CrPt2 [Immm] | r²SCAN (remark: not the ground state; doubtful; without LO-TO splitting) | highest Γ-point phonon frequency 204 cm^-1
Br5H2Sc [P1] | PET-OMat-S+D3(BJ) (machine-learned potential) (remark: without LO-TO splitting) | highest Γ-point phonon frequency 1312 cm^-1
Co2MoNb2Ta [Cmmm] | r²SCAN (remark: without LO-TO splitting) | highest Γ-point phonon frequency 256 cm^-1
CdO [R3m], uniaxial ε_[0001] = +2%, ε⊥ = 0 | PET-OMat-S+D3(BJ) (machine-learned potential) (remark: without LO-TO splitting) | highest Γ-point phonon frequency 438 cm^-1; vs experiment: unstrained CdO (rocksalt, Fm-3m): highest zone-centre phonon 262 cm⁻¹ (infrared measurements)
PtTe [R-3m], under uniaxial strain of +2.4% in the [1-100] direction | rVV10 (remark: without LO-TO splitting) | highest Γ-point phonon frequency 161 cm^-1; vs experiment: PtTe (R-3m): highest zone-centre phonon 185.1 cm⁻¹ (film, Raman)
Pd4Se3S5 [P3m1] | rVV10 (remark: without LO-TO splitting) | highest Γ-point phonon frequency 291 cm^-1
HgSe [P3_221], under uniaxial strain of -2.25% in the [1-100] direction | r²SCAN (remark: without LO-TO splitting) | highest Γ-point phonon frequency 226 cm^-1; vs experiment: unstrained HgSe (F-43m): highest zone-centre phonon 133 cm⁻¹ (90 K, Raman scattering)
AgCdCuS3SeSn [P1], biaxial ε∥ = -3%, (010) plane | r²SCAN (remark: without LO-TO splitting) | highest Γ-point phonon frequency 327 cm^-1
SnMoS4 [Cm] | rVV10 (remark: without LO-TO splitting) | highest Γ-point phonon frequency 359 cm^-1
AlTa8 [I4/mmm] | EAM (force field) (remark: without LO-TO splitting) | highest Γ-point phonon frequency 244 cm^-1
AsCa2MgP [Cmc2_1] | PET-OMAD-S (machine-learned potential) (remark: without LO-TO splitting) | highest Γ-point phonon frequency 349 cm^-1
cubic BaSi2, biaxial ε∥ = +2%, (111) plane | HSE06 (remark: without LO-TO splitting) | highest Γ-point phonon frequency 357 cm^-1; vs experiment: BaSi2 (orthorhombic, Pnma): highest zone-centre phonon 486 cm⁻¹ (film, Raman microscopy)
AlMnTe [F-43m] | r²SCAN (remark: not the ground state; without LO-TO splitting) | highest Γ-point phonon frequency 63 cm^-1
Li2Na2P2Sr [R-3m] | PBEsol (remark: without LO-TO splitting) | highest Γ-point phonon frequency 384 cm^-1
GaIn3N5Sc [R3m] | HISS (remark: without LO-TO splitting) | highest Γ-point phonon frequency 734 cm^-1
GeSi5Sn4 [I-4m2], under 2 GPa | r²SCAN (remark: without LO-TO splitting) | highest Γ-point phonon frequency 378 cm^-1
orthorhombic B2Ru, biaxial ε∥ = -0.5%, (100) plane | PBEsol (remark: without LO-TO splitting) | highest Γ-point phonon frequency 839 cm^-1
Au3Ba2Ga [Pmm2] | PET-OMAD-S (machine-learned potential) (remark: without LO-TO splitting) | highest Γ-point phonon frequency 177 cm^-1
As2Ca3P [P-62m], under uniaxial strain of +1.5% in the [0001] direction | HSE06 (remark: without LO-TO splitting) | highest Γ-point phonon frequency 408 cm^-1
B6Ti2V [P6/mmm] | PBEsol (remark: without LO-TO splitting) | highest Γ-point phonon frequency 961 cm^-1
Al3Ga2InN6 [Cm], biaxial ε∥ = -1.5%, (001) plane | r²SCAN (remark: without LO-TO splitting) | highest Γ-point phonon frequency 784 cm^-1
ScBN2 [R3m] | r²SCAN (remark: without LO-TO splitting) | highest Γ-point phonon frequency 1123 cm^-1
AlCu2Pd [F-43m] | EAM (force field) (remark: without LO-TO splitting) | highest Γ-point phonon frequency 252 cm^-1
In3Ni2 [P-3m1] | r²SCAN (remark: without LO-TO splitting) | highest Γ-point phonon frequency 211 cm^-1
MoNbPdZr [F-43m] | HSE06 (remark: without LO-TO splitting) | highest Γ-point phonon frequency 208 cm^-1
CdHg2Se5Zn2 [Imm2] | PET-OMAD-S (machine-learned potential) (remark: without LO-TO splitting) | highest Γ-point phonon frequency 212 cm^-1
Se2Ti [R-3m] | r²SCAN+rVV10 (remark: without LO-TO splitting) | highest Γ-point phonon frequency 304 cm^-1
Br6RbScZn [P312] | HSE06 (remark: without LO-TO splitting) | highest Γ-point phonon frequency 264 cm^-1
GaKS4Sn [I-4] | PBEsol (remark: without LO-TO splitting) | highest Γ-point phonon frequency 362 cm^-1
AlAs3In4Sb2 [R3m], biaxial ε∥ = -1.5%, (0001) plane | r²SCAN (remark: without LO-TO splitting) | highest Γ-point phonon frequency 321 cm^-1
CrGaMn2 [Fm-3m] | AM05 (remark: doubtful; without LO-TO splitting) | highest Γ-point phonon frequency 288 cm^-1
Bi4GeTe7 [P-3m1], uniaxial ε_[11-20] = -2.4%, ε⊥ = 0 | r²SCAN+rVV10 (remark: without LO-TO splitting) | highest Γ-point phonon frequency 157 cm^-1